Computed values

## Ba1 Ca3 O12 Ti4 [Im-3m]
PBE0 results
calculated VBM–CBM gap: 4.02 eV

## B1 barium monotelluride
r2SCAN results
calculated VBM–CBM gap: 1.95 eV

## MoSeTe [R3m], sheet, 3 layers
PBE+D3(BJ) results
remark: doubtful: the gap is so narrow that the bands may be crossed or inverted
calculated VBM–CBM gap: 0.11 eV

## Cd1 Cl8 Zn3 [R-3m], 2D form, 1 layer thick
LDA (VWN) results
calculated VBM–CBM gap: 4.12 eV

## HfCl4 [P2/c]
HSE03 results
calculated VBM–CBM gap: 4.96 eV

## 4H-gallium monoselenide, 2D form, 2-layer slab
HSE06@PBE results
calculated VBM–CBM gap: 2.35 eV
experiment: GaSe (P63mc): band gap = 3.5 eV (film, 1 layer, 77 K, scanning tunnelling spectroscopy)

## ScN (scandium(III) nitride), slab model of the (001) surface, ~14 Å thick, outermost Sc replaced by Ti
WC results
calculated VBM–CBM gap: 0.00 eV

## Hg1 K2 O2 [I4/mmm]
BLYP results
calculated VBM–CBM gap: 1.87 eV

## S4 Sn1 Zr1, slab model of the (110) surface, around 8 Å thick, {100} surface in the parent cubic setting, substitutional Te on the outermost S sites
HSE06@PBE results
calculated VBM–CBM gap: 1.08 eV

## chalcopyrite silver indium disulfide [I-42d]
PBEsol results
calculated VBM–CBM gap: 0.27 eV
experiment: band gap = 1.9 eV (chalcopyrite)

## α-cristobalite silicon(IV) oxide(100) slab [P43212], 7.6 Å slab
HSE06@PBE results
calculated VBM–CBM gap: 7.37 eV
experiment: bulk SiO2 (amorphous, fused silica): band gap = 9.0 eV (298 K)

## zinc-blende ZnSe [F-43m], (110) surface, 11.8 Å film
HSE06 results
calculated VBM–CBM gap: 3.02 eV
experiment: bulk ZnSe (F-43m): band gap = 2.67 eV (300 K, direct)

## Al (aluminium), slab model of the (110) surface, thickness ≈ 10 Å
r2SCAN results
calculated VBM–CBM gap: 0.00 eV

## Hf3 O14 Y4 Zr1 [R-3m]
LDA results
calculated VBM–CBM gap: 3.04 eV

## Hf1 Se4 Ta1, 2D form
MS2 results
calculated VBM–CBM gap: 0.00 eV

## Ag1 Cd1 Li2, slab model of the (100) surface, around 11 Å thick, {110} surface in the parent cubic setting, substitutional Au on the outermost Ag sites
PBEsol results
calculated VBM–CBM gap: 0.00 eV

## chalcopyrite zinc silicon diphosphide(110) slab, 7.6 Å slab
HSE06@PBE results
calculated VBM–CBM gap: 1.68 eV
experiment: bulk ZnSiP2 (chalcopyrite, I-42d): band gap = 2.07 eV (298 K, pseudodirect, possibly indirect)

## Mn1 Pd4 Zn1(010) slab [P21/m], 6.2 Å slab
PBE results
remark: not the ground state
calculated VBM–CBM gap: 0.00 eV

## SnO (tin(II) oxide) [Pmn21]
HSEsol results
calculated VBM–CBM gap: 2.13 eV
experiment: SnO (P4/nmm): band gap = 0.7 eV

## rock-salt YP [Fm-3m]
PBE results
calculated VBM–CBM gap: 0.00 eV
experiment: band gap = 1.0 eV

## Cu1 In4 [Ccce]
r2SCAN results
calculated VBM–CBM gap: 0.00 eV

## S1 Se1 Sn2 [R-3m]
HSE06 results
remark: doubtful: the step to a band edge, which was taken from another method's bands, may not hold here
calculated VBM–CBM gap: 0.29 eV

## Fe1 Ni2 Pt1 [Pmmm]
r2SCAN results
calculated VBM–CBM gap: 0.00 eV

## Hg2 K1(110) slab [Imma], 6.7 Å slab
revPBE results
calculated VBM–CBM gap: 0.00 eV
experiment: bulk Hg2 K1 (Imma): band gap = 0 eV (a metal, no gap)

## As2 Cd2 Sr1(0001) slab [P-3m1], 22.0 Å slab
revTPSS results
calculated VBM–CBM gap: 0.40 eV

## S1 Se1 Ta1 [P63mc], 2D form, 3-layer slab
PBE+D3(BJ) results
calculated VBM–CBM gap: 0.00 eV
experiment: bulk S1 Se1 Ta1 (phase not stated): band gap = 0 eV (a metal, no gap)

## Li2HfO3 [C2/m], (100) surface, 14.0 Å film
HSE06@PBE results
calculated VBM–CBM gap: 6.03 eV

## Sb2 Se1 Te2 [R3m], 2D form, 1 layer thick
HSE06 results
calculated VBM–CBM gap: 1.15 eV
experiment: bulk Sb2 Se1 Te2 (alloy, R-3m): band gap = 0.42 eV (98 K, FTIR)

## B2NP [R3m], (11-20) surface, 5.8 Å film
HSE06 results
calculated VBM–CBM gap: 2.08 eV

## Al1 As2 Ga1 [Cm]
HSE06@PBE results
calculated VBM–CBM gap: 1.89 eV

## Bi1 Sb1 Se1 Te2 [R3m], 2D form, 2-layer slab
PBEsol+D3 results
calculated VBM–CBM gap: 0.37 eV

## Al4N3F3 [C2], (100) surface, 12.3 Å film
HSE06@PBE results
calculated VBM–CBM gap: 2.83 eV